Simulation summary

TaPt6Ga [P4/mmm] by TM -> atomic volume 15.1 Å3/atom
Re-Ni compound ReNi7 [Fm-3m] by r2SCAN meta-GGA (remark: doubtful) -> ΔEf 0.10 eV per atom
TaHf2S2Se4 [Cm] by vdW-DF3-opt1 -> ΔEf -1.27 eV per atom
ordered AgAl0.5Ga0.5STe [C2] by PET-MAD-S 1.6 (machine-learned potential) -> atomic volume 25.6 Å3/atom
Mn-Ni compound MnNi10 [C2/m] by GGA-PBEsol -> magnetic moment 0.83 μ_B/atom
Rb2PtBrCl2I [Amm2] by r2SCAN meta-GGA -> ΔEf -1.45 eV per atom
PbSiP2 [P3m1], biaxial ε∥ = -4.5%, (0001) plane by LAK -> DOS within ~0.2 eV of EF 0.143 states/eV per atom
InBAs2 [Cm] by r2SCAN meta-GGA -> mean In-site bond distance (CN = 4) 2.574 Å
magnesium rhodium fluoride MgRhF6 [P-3] by SevenNet-0 (machine-learned potential) -> G_VRH 19.79 GPa, VRH Young's modulus 45.64 GPa, maximum zone-centre phonon frequency ω_max of the modelled cell 598.1 cm⁻¹, E − E(R-3 ordering) 143.7 meV atom⁻¹, Poisson's ratio (Hill) 0.153, vL (polycrystal) 3.654 km s⁻¹
Ti-Ni compound TiNi5 [C2/m] by MACE-MPA-0 (machine-learned potential) -> ΔEf -0.28 eV per atom
lanthanum platinum tin silicide LaPtSnSi [Cmcm] by BEEF-vdW -> atomic volume 23.1 Å3/atom
Co-In-Cu compound CoIn4Cu5 [P3m1], with the lattice vectors of CoAg4Cu5 by DFT-LDA -> DOS within ~0.2 eV of EF 0.616 states/eV per atom, maximum local spin moment 0.000 μB
C8H4N2S2 [P21/c], at a pressure of 6 GPa by rVV10 -> mh* (harmonic average over directions) 1.734 m₀
Si [C2/m] by GFN1-xTB (tight binding) -> atomic volume 22.9 Å3/atom; vs experiment: Si (Fd-3m): volume = 20.02 Å³/atom (diffraction)
Ge6Si5C3 [Cm], at a pressure of 8 GPa by GGA-PBEsol -> atomic volume 15.6 Å3/atom
CaH2 [P42/mnm] by DFT-LDA -> ΔE relative to P63/mmc 142.0 meV atom⁻¹, median ħω of optical transitions 5.878 eV
Li2InBS4 [Fmm2] by GGA-PBEsol -> E − E(I-4 ordering) 23.26 meV atom⁻¹
cubic NiO, biaxial ε∥ = +0.8%, (001) plane by DFT-LDA (remark: not the ground state) -> magnetic moment 0.00 μ_B/atom
Mn-Co-Ni compound MnCoNi2 [Pmmm], biaxial ε∥ = -1.5%, (001) plane by DFT-LDA -> theoretical bandgap 0.00 eV
C4H12Ag2N4O8Pt [P21/c], at 1 GPa by rVV10 (remark: doubtful) -> mh* (harmonic average over directions) 0.908 m₀
rubidium potassium holmium fluoride Rb2KHoF6 [I4/m] by HSE06 hybrid DFT -> maximum local spin moment 3.928 μB
sodium tin molybdenum nitride Na2SnMoN4 [I-4] by HSE06 hybrid DFT -> CBM effective mass 0.51 m₀
Ti-Ni-Ga compound TiNi4Ga3 [I4/mmm] by MACE-MPA-0 (machine-learned potential) -> elastic stiffness coefficient c44 80.72 GPa, Poisson's ratio (Hill) 0.391, vL (polycrystal) 5.060 km s⁻¹, transverse wave speed cT in a polycrystalline solid 2.142 km s⁻¹, Debye temperature ΘD from the average sound velocity 309.8 K
Li5HF4 [R-3m] by GGA-PBEsol -> atomic volume 8.0 Å3/atom
ordered In0.5Ga0.5Sb0.5As0.5 [Cm] by r2SCAN meta-GGA -> density ρ 5.507 g cm⁻³, mean nearest-neighbour (NN) spacing 2.574 Å, unit-cell parameter a 14.38 Å, b lattice parameter 4.332 Å, unit cell dimension c 7.499 Å, conventional unit-cell parameter β 100.1 °
Ca-Sc-In compound Ca2ScIn9 [I4/mmm], with the lattice vectors of Ca2LaIn9 by r2SCAN meta-GGA -> DOS within ~0.4 eV of EF 0.502 states/eV per atom
Mn-Au-Ag compound MnAu2Ag6 [P-1], +2% strain applied along the [100] axis by r2SCAN meta-GGA -> magnetic moment 0.49 μ_B/atom
BaSrRh2O6 [P3m1], +1.2% biaxial strain in the (0001) plane by r2SCAN meta-GGA -> atomic volume 14.3 Å3/atom
HfSiC2 [Pmm2] by SevenNet-0 (machine-learned potential) (remark: doubtful: it includes the strain energy of another functional's geometry) -> ΔEf 0.54 eV per atom
Li2SiSeO6 [R3], with the lattice vectors of Li2SiTeO6 by HSE06 hybrid DFT -> theoretical bandgap 4.68 eV
mercury zinc antimonide Hg2ZnSb2 [P3m1] by WC -> DOS within ~0.2 eV of EF 0.419 states/eV per atom
Y9Al3SO2 [P-3m1], uniaxial strain ∥ [0001]: +1.5%, transverse dimensions constant by HISS -> DOS within ~0.4 eV of EF 0.597 states/eV per atom